| formula | symmetry | system | theory | remark | result | measured |
|---|---|---|---|---|---|---|
| VMoN2 | P4/mmm | at 9 GPa | DFT-PBEsol | doubtful | mean Fermi velocity 4.055 10⁵ m/s; largest spin moment on one atom 0.311 μB | - |
| TaMoCo$_{6}$ | No. 123 | - | DFT-r2SCAN | - | volume 11.4 Å³/atom | - |
| Pd$_{3}$Nb$_{2}$Te$_{8}$ | No. 55 | - | DFT-r2SCAN | doubtful: the gap is so narrow that the bands may be inverted | electron effective mass 0.41 m_e | - |
| GaAl$_{2}$N$_{3}$ | No. 156 | +3% [0001] uniaxial strain, lateral dimensions fixed | PBE+D3 | - | electron effective mass 0.23 m_e | - |
| PdZnP$_{4}$ | No. 7 | uniaxial [001] strain of -3% | DFT-PBE | doubtful: the gap is so narrow that the bands may be inverted | electron effective mass 0.29 m_e | - |
| LiMnAs | No. 129 | - | rSCAN | - | magnetic moment 0.00 μB/atom | - |
| CoNiSi4 | C2/m | - | DFT-PBE | - | density of states within about 0.4 eV of the Fermi level 0.197 states/eV per atom | - |
| AuAg$_{3}$In$_{2}$ | No. 187 | biaxial ε$_{∥}$ = +3.6%, (0001) plane | DFT-PBEsol | - | lattice constant a 4.897 Å; lattice constant c 5.624 Å; density 10.67 g/cm³; mean distance to the nearest neighbour 2.804 Å; shortest distance from Ag to its first shell of neighbours 2.787 Å; longest distance from Ag to its first shell of neighbours 3.163 Å | - |
| Ba$_{2}$ZnBi$_{2}$ | No. 72 | biaxial ε$_{∥}$ = +1.5%, (010) plane | MACE-MPA-0 (machine-learned potential) | - | volume 39.5 Å³/atom | unstrained Ba2ZnBi2 (Ibam): volume = 36.96 Å³/atom (200 K, diffraction) |
| ordered Sn$_{0.375}$Ge$_{0.625}$Se$_{0.875}$Te$_{0.125}$ | No. 6 | shear strain of +5.4% between the [100] and [010] directions | DFT (LDA) | doubtful: the gap is so narrow that the bands may be inverted | hole mass (harmonic mean over directions) 0.282 m_e | - |
| K$_{2}$NaGaP$_{2}$ | No. 72 | - | PBE+D4 | - | electron effective mass 0.17 m_e | - |
| tetragonal CaZrIn3Sn3 | P4mm | - | DFT-PBE | - | density of states within about 0.2 eV of the Fermi level 0.500 states/eV per atom | - |
| ordered Sc$_{0.25}$In$_{0.25}$Al$_{0.5}$N | No. 156 | with the lattice vectors of ScGaAl$_{2}$N$_{4}$ | DFT-PBE | - | calculated smallest direct gap 1.809 eV | - |
| MoSeTe | - | isolated sheet | HSE03 | doubtful: the step to a band edge, which was taken from another method's bands, may not hold here | ionization potential 4.29 eV | - |
| PbSrHfNbO$_{6}$ | No. 216 | - | WC | - | density of states within about 0.2 eV of the Fermi level 0.333 states/eV per atom | - |
| ZrBeSi | No. 194 | biaxially strained by -3% in the (11$\bar{2}$0) plane, cell otherwise fixed | DFT-PBEsol | - | energy relative to the unstrained cell 32.05 meV/atom; mean in-plane stress, positive in tension -12.70 GPa | - |
| ordered Sn$_{0.5}$Ge$_{0.5}$Se$_{0.25}$Te$_{0.75}$ | - | isolated sheet, ε$_{biax}$ = +0.8% in plane | DFT (LDA) | doubtful: the gap is so narrow that the bands may be inverted | electron effective mass 0.30 m_e | - |
| TiNbN2 | P-6m2 | at 2 GPa | DFT-PBE | - | calculated band gap 0.00 eV | - |
| auricupride (AuCu$_{3}$) | - | uniaxial [001] strain of +1% | DFT-PBEsol | without LO-TO splitting | highest zone-center phonon 225 cm-1 | - |
| KLaZr$_{2}$O$_{6}$ | No. 123 | - | DFT-PBE | doubtful | hole mass (harmonic mean over directions) 1.661 m_e | - |
| BaPbTi$_{2}$O$_{6}$ | No. 25 | uniaxial [001] strain of +1% | DFT-r2SCAN | - | calculated smallest direct gap 2.589 eV | - |
| Sn$_{3}$Si$_{4}$Ge$_{7}$ | No. 160 | biaxial ε$_{∥}$ = +1%, (0001) plane | DFT-r2SCAN | - | volume 24.8 Å³/atom | - |
| ordered Sn$_{0.5}$Si$_{0.5}$O$_{2}$ | No. 65 | - | revTPSS | without LO-TO splitting | highest zone-center phonon 836 cm-1 | - |
| MoSnSi | No. 153 | biaxial ε$_{∥}$ = -2%, (0001) plane | DFT-PBEsol | - | strain normal to the (0001) plane 1.333 % | - |